Calculated properties

## InY2RbSe4 [R-3m, rhombohedral]
r2SCAN+rVV10 results
average volume per atom: 29.1 Å³ per atom

## VNb3O10 [Imm2, orthorhombic]
r2SCAN meta-GGA results
average volume per atom: 15.4 Å³ per atom

## MgAg3Na2Te4 [P-3m1, trigonal]
r2SCAN meta-GGA results
average volume per atom: 27.8 Å³ per atom

## Rb3LiHf11Te24 [P-1]
r2SCAN+rVV10 results
average volume per atom: 34.1 Å³ per atom

## Na2Th2In2N [P-3m1]
r2SCAN+rVV10 results
average volume per atom: 27.0 Å³ per atom

## ThTeS [P4/nmm]
r2SCAN meta-GGA results
average volume per atom: 27.3 Å³ per atom

## DyRbSe2 [R-3m, rhombohedral]
r2SCAN+rVV10 results
average volume per atom: 30.0 Å³ per atom

## Au5MgBa4 [P21/m, monoclinic]
r2SCAN meta-GGA results
average volume per atom: 31.3 Å³ per atom

## Be4Zr2H3 [P6/mmm, hexagonal]
r2SCAN meta-GGA results
average volume per atom: 9.2 Å³ per atom

## TiMoC2 [R-3m]
DFT (PBEsol) results
average volume per atom: 9.9 Å³ per atom

## Cu2Pt3B [Cmcm, orthorhombic]
r2SCAN+D4 results
average volume per atom: 12.5 Å³ per atom

## ZnRh2Fe [Fm-3m, cubic]
r2SCAN meta-GGA results
average volume per atom: 13.2 Å³ per atom

## Fr2ZnO2 [I4/mmm]
r2SCAN+rVV10 results
average volume per atom: 27.6 Å³ per atom

## spinel magnesium gallate
HSE06 hybrid DFT results
average volume per atom: 10.3 Å³ per atom

## Al4V [P21/m, monoclinic]
r2SCAN meta-GGA results
average volume per atom: 14.8 Å³ per atom

## Sn2K3Rb3O3I4 [P-3m1, trigonal]
r2SCAN+rVV10 results
average volume per atom: 31.4 Å³ per atom

## Cu3Sn [P63/mmc]
r2SCAN meta-GGA results
average volume per atom: 14.1 Å³ per atom
expt.: Cu3Sn (Cmcm): volume = 14.27 Å³/atom (293 K, diffraction)

## Cd8Cu16GeSi8Te7S24 [Cm, monoclinic]
r2SCANh results
average volume per atom: 21.0 Å³ per atom

## Hg2(OH)F3·H2O [P21/m, monoclinic]
r2SCAN+rVV10 results
average volume per atom: 11.5 Å³ per atom

## Zr6Sc6Sr2BaSb6S3 [Pmmn, orthorhombic]
r2SCAN meta-GGA results
average volume per atom: 24.6 Å³ per atom

## K2Mo2O7 [Cmce]
r2SCAN meta-GGA results
average volume per atom: 17.1 Å³ per atom
expt.: K2Mo2O7 (P-1): volume = 15.79 Å³/atom (diffraction)

## silver
r2SCAN+rVV10 results
average volume per atom: 16.9 Å³ per atom
expt.: volume = 17.06 Å³/atom (diffraction)

## PtZn3Eu4Ba4O15 [P63mc, hexagonal]
r2SCAN meta-GGA results
average volume per atom: 14.7 Å³ per atom
expt.: volume = 14.76 Å³/atom (diffraction)

## HgSnAs2 [I-42d]
r2SCAN+rVV10 results
average volume per atom: 28.1 Å³ per atom

## strontium lanthanum aluminate [I4mm, tetragonal]
r2SCAN meta-GGA results
average volume per atom: 12.7 Å³ per atom

## Ge2TeSe [R-3m]
r2SCAN+rVV10 results
average volume per atom: 24.0 Å³ per atom

## Sc6As5S [C2/m, monoclinic]
r2SCAN meta-GGA results
average volume per atom: 20.1 Å³ per atom

## Pd3Te [I4/mmm, tetragonal]
r2SCAN meta-GGA results
average volume per atom: 19.7 Å³ per atom

## NiCo2Si6 [P-3m1, trigonal]
r2SCAN meta-GGA results
average volume per atom: 12.6 Å³ per atom

## Mg6CdO7 [R-3m]
r2SCAN meta-GGA results
average volume per atom: 9.8 Å³ per atom

## Bi7K3O9Se3 [P63, hexagonal]
r2SCAN meta-GGA results
average volume per atom: 27.1 Å³ per atom

## GaCu3Pt4 [I4/mmm, tetragonal]
r2SCAN meta-GGA results
average volume per atom: 13.7 Å³ per atom